monoclinic Nb2K3AsSe11 (space group Cc), after r2SCAN+rVV10 structural relaxation / CAM-B3LYP / calculated smallest direct gap: 4.66 eV
δ-Y2S3, single point on the r2SCAN geometry / r2SCAN0 / calculated smallest direct gap: 3.33 eV; vs expt.: band gap 2.58 eV (monoclinic)
olivine Mg2SiO4, single point on the r2SCAN geometry / LC-ωPBE / calculated smallest direct gap: 12.38 eV; vs expt.: band gap 8.8 eV (forsterite)
spinel Ga2ZnO4 (space group Fd-3m) / r2SCAN+D4 / calculated smallest direct gap: 3.48 eV
β-NaFeO2-type GaLiSe2, single point on the r2SCAN geometry / CAM-B3LYP / calculated smallest direct gap: 5.75 eV; vs expt.: band gap 3.13 eV (295 K, optical transmittance)
monoclinic Bi4Pb7Se13 (space group C2/m) / PBE0 / calculated smallest direct gap: 1.63 eV; vs expt.: band gap 0.29 eV (monoclinic)
CoGa2O4 (space group Imma), on the r2SCAN+U structure / CAM-B3LYP / calculated smallest direct gap: 5.87 eV
NaCl-type SrS, after r2SCAN+rVV10 structural relaxation / G0W0@PBE / calculated smallest direct gap: 4.65 eV; vs expt.: smallest direct gap 4.83 eV (NaCl type, single crystal, 2 K, direct gap at X point)
chalcopyrite CdSiAs2, single point on the r2SCAN geometry / LC-ωPBE / calculated smallest direct gap: 5.82 eV; vs expt.: band gap 1.6 eV
orthorhombic Ag2SO4 (space group Fddd) / vdW-DF3-opt2 / calculated smallest direct gap: 1.35 eV
La3LuSe6 (space group Pnnm) / B3LYP / calculated smallest direct gap: 1.76 eV; vs expt.: band gap 1.26 eV (powder, diffuse reflectance)
kesterite ZnCu2GeSe4, single point on the r2SCAN geometry / HSE06 with spin-orbit coupling / calculated smallest direct gap: 0.98 eV; vs expt.: band gap 1.38 eV (powder, diffuse reflectance)